Computed values

Rb4GeTcS6 [#1] by HSE06 → theoretical VBM–CBM gap 2.02 eV
PbFe2(SeO3)4 [#1] by HSE06 → theoretical VBM–CBM gap 3.23 eV
RbMgUCl6 [P-31c] by HSE06 → theoretical VBM–CBM gap 3.21 eV
CoPd2Au [R-3m] by HSE06 → theoretical VBM–CBM gap 0.00 eV
MoO3 [Pc] by HSE06 → theoretical VBM–CBM gap 2.39 eV [observed: MoO3 (α): band gap 3.0 eV (approximate, reported values vary from 2.7 to 3.2 eV)]
TlSrSeBr [#160] by HSE06 → theoretical VBM–CBM gap 3.09 eV
Fe3B2 [#127] by HSE06 → theoretical VBM–CBM gap 0.00 eV
Eu2Be2GeO7 [#113] by HSE06 → theoretical VBM–CBM gap 3.35 eV
MnTeSe4 [#12] by HSE06 → theoretical VBM–CBM gap 0.00 eV
KEuPSe4 [#62] by HSE06 → theoretical VBM–CBM gap 1.56 eV [observed: KEuPSe4 (P21/m): optical gap 1.88 eV (at an unstated temperature)]
Sr2YAlTe5 [#36] by HSE06 → theoretical VBM–CBM gap 1.76 eV
Ni8RhS8 [#225] by HSE06 → theoretical VBM–CBM gap 0.00 eV